We ran PBEsol+U on α-F<sub>3</sub>Fe (+1.12% shear strain between [11-20] and [1-100]) and found that its computed smallest direct gap is 3.743 eV. When PbTiO3 in Pm-3m is calculated with GLLB-SC, the computed smallest direct gap is 2.987 eV. We ran DFT (LDA) on Ba<sub>2</sub>O<sub>6</sub>SnTi in P4/mmm (-1% biaxial strain in the (110) plane) and found that its computed smallest direct gap is 1.935 eV. We ran GLLB-SC on AlAsInP in R3m and found that its computed smallest direct gap is 1.730 eV. When SSb<sub>2</sub>SeTe in R3m (+1.5% biaxial strain in the (0001) plane, other dimensions held) is calculated with DFT (LDA), the computed smallest direct gap is 0.575 eV. When Lu<sub>3</sub>Ni<sub>4</sub>Sb<sub>4</sub>Y in P-43m is calculated with HSE03, the computed smallest direct gap is 0.264 eV. When ordered In<sub>1.5</sub>Ga<sub>0.5</sub>O<sub>3</sub> in R3 (+2.4% uniaxial strain along [0001]) is calculated with RPBE, the computed smallest direct gap is 1.275 eV. When beta-Ge3N4 in P63/m (-1.5% biaxial strain in the (0001) plane) is calculated with DFT-PBEsol, the computed smallest direct gap is 2.252 eV. When BaHf<sub>2</sub>O<sub>6</sub>Sr in P4/mmm is calculated with DFT-PBE, the computed smallest direct gap is 4.033 eV. When F<sub>6</sub>GaNa<sub>3</sub> in Fm-3m (on the lattice of Na3InF6) is calculated with DFT-HSE06, the computed smallest direct gap is 7.263 eV. In the lab, unstrained GeO2 (rutile, P42/mnm) shows a band gap of 4.6 eV. When rutile GeO2 in P42/mnm (+0.8% uniaxial strain along [100]) is calculated with GW (G₀W₀@PBEsol), the computed smallest direct gap is 3.647 eV. When In2GaAlSb4 in Cm, No. 8 is calculated with DFT-r2SCAN (remark: doubtful: the gap is so narrow that the bands may be crossed or inverted), the computed smallest direct gap is 0.102 eV. When AlAs<sub>2</sub>Ga<sub>3</sub>Sb<sub>2</sub> in P-4m2 is calculated with DFT (LDA), the computed smallest direct gap is 0.173 eV. We ran DFT-PBE on an isolated sheet of CdCl<sub>6</sub>Ge (on the lattice of CdSiCl6) and found that its computed smallest direct gap is 2.565 eV. As measured, unstrained O2Si (P42/mnm) has an optical gap of 8.75 eV (single crystal, 290 K, optical absorption threshold). We ran DFT-PBEsol on O<sub>2</sub>Si in P6<sub>2</sub>22 (+2.25% shear strain between [1-100] and [11-20]) and found that its computed smallest direct gap is 5.792 eV. When ordered Cd<sub>0.5</sub>Zn<sub>0.5</sub>S in P3m1 (+0.75% uniaxial strain along [1-100]) is calculated with HSE06@PBE, the computed smallest direct gap is 2.252 eV. When Al<sub>3</sub>As<sub>2</sub>BiO<sub>12</sub> in C2 is calculated with PBE0@PBE, the computed smallest direct gap is 4.264 eV. We ran DFT-HSE06 on an isolated sheet of Cl<sub>3</sub>Y and found that its computed smallest direct gap is 6.459 eV. In the lab, unstrained SnS0.25Se0.75 (alloy, Pnma) shows a band gap of 0.94 eV (300 K). When ordered SnS<sub>0.25</sub>Se<sub>0.75</sub> in Pm (+1% uniaxial strain along [001]) is calculated with HSEsol, the computed smallest direct gap is 1.198 eV. Experimentally, unstrained BaF3Li (Pm-3m) has an optical gap of 10.08 eV (single crystal, VUV absorption edge). When BaF<sub>3</sub>Li in Pm-3m (+4.5% shear strain between [110] and [001]) is calculated with HSE06@PBE, the computed smallest direct gap is 8.784 eV. In the lab, unstrained AlN (P63mc) shows a band gap of 6.1 eV (direct). When wurtzite AlN in P6<sub>3</sub>mc (+1.5% biaxial strain in the (0001) plane, other dimensions held) is calculated with HSE06@PBE, the computed smallest direct gap is 5.237 eV. We ran HSE06+D3(BJ) on příbramite (CuSbSe2) in Pnma and found that its computed smallest direct gap is 1.313 eV. When HfZr2TiO8 in C222 (+1.5% shear strain between [010] and [100]) is calculated with DFT-HSE06, the computed smallest direct gap is 4.628 eV. Experiment gives Cd0.25Zn0.75S (alloy, P63mc) a band gap of 3.2 eV (film, optical absorption). When ordered Cd<sub>0.25</sub>Zn<sub>0.75</sub>S in P3m1 (-2.4% uniaxial strain along [1-100]) is calculated with HSE06@PBE, the computed smallest direct gap is 2.604 eV.